DFT results

trigonal Li2ScAlO4 (P-3m1) by r2SCAN → hole mass (harmonic mean over directions) 1.109 m_e
trigonal YScLa2O6 (P-3m1) by LDA → calculated band gap 1.62 eV
NaCl-type SnS by RPBE → calculated band gap 0.00 eV [expt.: SnS (orthorhombic (GeS-type, Pnma)): band gap 1.09 eV (single crystal, 300 K, optical absorption)]
rhombohedral Mg2PBr (R-3m) by HSE06@PBE → calculated smallest direct gap 2.193 eV
cubic Cu3HgC (Pm-3m), -2.4% (001) biaxial strain by PBEsol → density of states within about 0.2 eV of the Fermi level 0.280 states/eV per atom
CuPt-ordered In0.5Ga0.5P (R3m), at 1.5 GPa by GFN1-xTB (tight binding) → lowest optical phonon at the zone centre (negative if imaginary) 50.67 cm⁻¹
cubic PtMn3 (Pm-3m) by LAK (remark: not the ground state; doubtful) → volume 16.1 Å³ per atom
hexagonal Cu4InBi (P-6m2), at 4 GPa by r2SCAN → lattice constant a 4.472 Å, lattice constant c 5.530 Å, density 10.02 g/cm³, mean distance to the nearest neighbour 2.540 Å, shortest distance from In to its first shell of neighbours 2.582 Å, longest distance from In to its first shell of neighbours 2.859 Å